{"formula": "InAlO3", "sg": "R32", "xc": "SevenNet-0 (machine-learned potential)", "mean atomic volume [Å^3/atom]": 10.9}
{"formula": "scandium phosphate (ScPO4)", "sg": "I-4, #82", "xc": "DFT-PBEsol", "mean atomic volume [Å^3/atom]": 21.6, "experiment": "ScPO4 (I41/amd): volume 10.50 Å³/atom (diffraction)"}
{"formula": "PtS2", "sg": "P-3m1", "xc": "PBE+D3(BJ)", "mean atomic volume [Å^3/atom]": 17.2, "experiment": "volume 18.26 Å³/atom (diffraction)"}
{"formula": "PtNiGeSi", "sg": "P4mm, #99", "xc": "PET-OMat-S (machine-learned potential)", "mean atomic volume [Å^3/atom]": 14.2}
{"formula": "InAl2N3", "sg": "Cmc21", "xc": "SevenNet-0 (machine-learned potential)", "mean atomic volume [Å^3/atom]": 12.1}
{"formula": "SnSiC2", "sg": "P-4m2, #115", "xc": "PET-OMat-S+D3(BJ) (machine-learned potential)", "mean atomic volume [Å^3/atom]": 12.9}
{"formula": "NaLiSe", "sg": "F-43m", "xc": "DFT-PBE", "mean atomic volume [Å^3/atom]": 22.8}
{"formula": "RuNi2Al3", "sg": "Cmmm, #65", "xc": "DFT-PBEsol", "mean atomic volume [Å^3/atom]": 12.3}
{"formula": "silica (SiO2)", "sg": "C2221, #20", "xc": "rigid-ion Morse (force field)", "mean atomic volume [Å^3/atom]": 15.2, "experiment": "volume 15.08 Å³/atom (diffraction)"}
{"formula": "SnGeO4", "sg": "Cmmm, #65", "xc": "PBE+D3", "mean atomic volume [Å^3/atom]": 11.2}
{"formula": "PtCoO2 delafossite", "xc": "DFT-PBEsol", "mean atomic volume [Å^3/atom]": 10.1}
{"formula": "titanium dioxide (TiO2)", "sg": "Pnma, #62", "xc": "DFT-PBE", "mean atomic volume [Å^3/atom]": 17.0, "experiment": "TiO2 (P42/mnm): volume 10.38 Å³/atom (diffraction)"}
{"formula": "NbPSe", "sg": "Immm", "xc": "PET-OMat-S (machine-learned potential)", "mean atomic volume [Å^3/atom]": 17.7, "experiment": "volume 17.15 Å³/atom (diffraction)"}
{"formula": "SnGe3", "sg": "P3m1, #156", "xc": "DFT-PBEsol", "mean atomic volume [Å^3/atom]": 25.7}
{"formula": "Al2AsP", "sg": "P-4m2, #115", "xc": "MACE-MPA-0 (machine-learned potential)", "mean atomic volume [Å^3/atom]": 21.9}
{"formula": "Ge2Sc2Se5", "sg": "P-3m1", "xc": "rev-vdW-DF2", "mean atomic volume [Å^3/atom]": 23.5}
{"formula": "NiFe", "sg": "P-6m2", "xc": "DFT-PBE", "mean atomic volume [Å^3/atom]": 11.3, "experiment": "NiFe (P4/mmm): volume 11.49 Å³/atom (diffraction)"}
{"formula": "diamond cubic silicon", "sg": "Fd-3m, #227", "xc": "PET-OMAD-S (machine-learned potential)", "mean atomic volume [Å^3/atom]": 20.1, "experiment": "volume 20.02 Å³/atom (300 K, diffraction)"}
{"formula": "anatase-type zirconium dioxide", "sg": "I41/amd, #141", "xc": "DFT-PBE", "mean atomic volume [Å^3/atom]": 14.6, "experiment": "ZrO2 (P21/c): volume 11.74 Å³/atom (diffraction)"}
{"formula": "Mg2ZnSiO5", "sg": "Cmme", "xc": "DFT-PBE", "mean atomic volume [Å^3/atom]": 10.8}
{"formula": "ScAlN2", "sg": "P4/mmm, #123", "xc": "DFT (LDA)", "mean atomic volume [Å^3/atom]": 9.7}
{"formula": "B3 zinc oxide", "xc": "DFT-r2SCAN", "mean atomic volume [Å^3/atom]": 11.8, "experiment": "ZnO (P63mc): volume 11.90 Å³/atom (293 K, diffraction)"}
{"formula": "TlBiSeTe", "sg": "R3m, #160", "xc": "PET-OMAD-S (machine-learned potential)", "mean atomic volume [Å^3/atom]": 31.1}
{"formula": "Na4SSe", "sg": "P4/mmm, #123", "xc": "DFT-r2SCAN", "mean atomic volume [Å^3/atom]": 24.3}
{"formula": "K2AgTaS4", "sg": "Fddd", "xc": "DFT-PBE", "mean atomic volume [Å^3/atom]": 29.2, "experiment": "volume 27.69 Å³/atom (diffraction)"}
{"formula": "CdInGaSe4", "sg": "I-4", "xc": "DFT-PBE", "mean atomic volume [Å^3/atom]": 28.4}
{"formula": "Pb3Se2Te", "sg": "C2/c, #15", "xc": "PET-OMAD-S (machine-learned potential)", "mean atomic volume [Å^3/atom]": 30.1}
{"formula": "lithium aluminum disulfide (LiAlS2)", "sg": "P3m1, #156", "xc": "DFT-PBEsol", "mean atomic volume [Å^3/atom]": 19.7}
{"formula": "Li2TaNbO6", "sg": "Amm2, #38", "xc": "SevenNet-0+D3(BJ) (machine-learned potential)", "mean atomic volume [Å^3/atom]": 14.2}
{"formula": "B3N2As", "sg": "Imm2, #44", "xc": "DFT (LDA)", "mean atomic volume [Å^3/atom]": 7.9}
{"formula": "wurtzite indium phosphide", "sg": "P63mc, #186", "xc": "DFT (LDA)", "mean atomic volume [Å^3/atom]": 24.6, "experiment": "InP (F-43m): volume 25.41 Å³/atom (diffraction)"}
{"formula": "hexagonal tantalum disilicide", "xc": "DFT-PBEsol", "mean atomic volume [Å^3/atom]": 14.4, "experiment": "volume 14.47 Å³/atom (diffraction)"}